Calculated properties

[HSEsol] potassium lead chloride in P21/c, #14 (remark: it relaxed far from the starting structure; without LO-TO splitting): ω_max(Γ) = 219 cm⁻¹
[r²SCAN0] zinc-blende BP in F-43m (remark: without LO-TO splitting): ω_max(Γ) = 853 cm⁻¹; vs experiment: highest zone-centre phonon = 794 cm⁻¹ (zinc blende, 300 K, Raman scattering)
[r²SCAN0] scheelite-type barium tungstate in I41/a, #88 (remark: without LO-TO splitting): ω_max(Γ) = 978 cm⁻¹; vs experiment: highest zone-centre phonon = 926 cm⁻¹ (scheelite, single crystal, 300 K, Raman scattering)
[PBE+D3] aluminum arsenide (remark: without LO-TO splitting): ω_max(Γ) = 359 cm⁻¹; vs experiment: highest zone-centre phonon = 363 cm⁻¹ (zinc blende, Raman)
[optB86b-vdW] bismuth telluroiodide in P3m1, #156 (remark: without LO-TO splitting): ω_max(Γ) = 148 cm⁻¹; vs experiment: highest zone-centre phonon = 150 cm⁻¹ (trigonal layered ambient-pressure phase, single crystal, polarised Raman spectroscopy)
[BEEF-vdW] cubic SrTiO3 in Pm-3m (remark: without LO-TO splitting): ω_max(Γ) = 504 cm⁻¹; vs experiment: highest zone-centre phonon = 544 cm⁻¹ (cubic perovskite, single crystal, 300 K, infrared ellipsometry)
[PET-OMAD, harmonic, on a structure that the potential relaxed and DFT didn't] rock-salt CaO in Fm-3m (remark: without LO-TO splitting): ω_max(Γ) = 270 cm⁻¹; vs experiment: highest zone-centre phonon = 295 cm⁻¹ (infrared dielectric response)
[r²SCANh] beta-lead fluoride (remark: without LO-TO splitting): ω_max(Γ) = 251 cm⁻¹; vs experiment: highest zone-centre phonon = 257 cm⁻¹ (300 K, Raman scattering)
[optB86b-vdW] CaWO4 in I41/a (remark: without LO-TO splitting): ω_max(Γ) = 901 cm⁻¹; vs experiment: highest zone-centre phonon = 910 cm⁻¹ (spontaneous Raman)
[PET-OMat, harmonic, on a structure that the potential relaxed and DFT didn't] zirconium trisulfide in P21/m, #11 (remark: without LO-TO splitting): ω_max(Γ) = 519 cm⁻¹; vs experiment: highest zone-centre phonon = 527 cm⁻¹ (monoclinic ZrS3 type, Raman spectroscopy)
[PBE0] LaVO4 in P21/c (remark: without LO-TO splitting): ω_max(Γ) = 922 cm⁻¹; vs experiment: highest zone-centre phonon = 881 cm⁻¹ (monazite, infrared)
[DFT (LDA)] KI in Fm-3m (remark: without LO-TO splitting): ω_max(Γ) = 115 cm⁻¹; vs experiment: KI (Fm-3m): highest zone-centre phonon = 101 cm⁻¹ (film, far-infrared transmission)
[DFT-PBEsol] zinc-blende aluminum nitride (remark: without LO-TO splitting): ω_max(Γ) = 649 cm⁻¹; vs experiment: AlN (F-43m): highest zone-centre phonon = 646 cm⁻¹ (film, infrared spectroscopic ellipsometry)
[r²SCAN+D3] chalcopyrite silver gallium sulfide in I-42d, #122 (remark: without LO-TO splitting): ω_max(Γ) = 368 cm⁻¹; vs experiment: highest zone-centre phonon = 368.3 cm⁻¹ (E(TO) mode)
[DFT-PBE] calcite-type iron borate (remark: without LO-TO splitting): ω_max(Γ) = 1163 cm⁻¹
[AM05] rock-salt magnesium sulfide (remark: without LO-TO splitting): ω_max(Γ) = 238 cm⁻¹; vs experiment: highest zone-centre phonon = 240 cm⁻¹ (infrared spectroscopy)
[PBEsol, harmonic, on the crystal relaxed again in that] C12A7 in I-4, #82 (remark: without LO-TO splitting): ω_max(Γ) = 911 cm⁻¹
[PBE+D3] indium phosphide (remark: without LO-TO splitting): ω_max(Γ) = 297 cm⁻¹; vs experiment: highest zone-centre phonon = 308.2 cm⁻¹ (zincblende, 4.2 K, quoted from earlier work)
[MS2] spinel cobalt(II,III) oxide (remark: without LO-TO splitting): ω_max(Γ) = 695 cm⁻¹; vs experiment: highest zone-centre phonon = 691 cm⁻¹ (spinel, 312 K, A1g, Raman-active modes only)
[r²SCANh] B2 cesium iodide (remark: without LO-TO splitting): ω_max(Γ) = 56 cm⁻¹; vs experiment: highest zone-centre phonon = 63.71 cm⁻¹ (measured phonon dispersion)
[PET-OMat, harmonic, on a structure that the potential relaxed and DFT didn't] Ru2 Si2 U1 in I4/mmm, #139 (remark: without LO-TO splitting): ω_max(Γ) = 445 cm⁻¹; vs experiment: highest zone-centre phonon = 429.1 cm⁻¹ (body-centred tetragonal, single crystal, inelastic neutron scattering)
[HSEsol] spinel cadmium chromite in Fd-3m, #227 (remark: without LO-TO splitting): ω_max(Γ) = 719 cm⁻¹; vs experiment: highest zone-centre phonon = 647 cm⁻¹ (cubic spinel, single crystal, 290 K, Raman scattering)
[LAK] cubic spinel zinc gallate (remark: without LO-TO splitting): ω_max(Γ) = 701 cm⁻¹; vs experiment: highest zone-centre phonon = 714 cm⁻¹ (Raman)
[optB88-vdW] rhombohedral Sb2Te3 in R-3m (remark: without LO-TO splitting): ω_max(Γ) = 161 cm⁻¹; vs experiment: highest zone-centre phonon = 165 cm⁻¹ (rhombohedral, Raman spectroscopy)